Calculated properties

Formula	Space group	System	Theory	Mean electron mass [m_e]	lab value
zinc-blende CdSe	F-43m	+0.8% biaxial strain in the (110) plane	HSE	0.11	CdSe (F-43m): electron mass 0.119 m_e (film, doped, 10.5 nm, 4.2 K, cyclotron resonance)
C12O12Ru4S4	I-43m	at 4.5 GPa	rVV10	2.48	-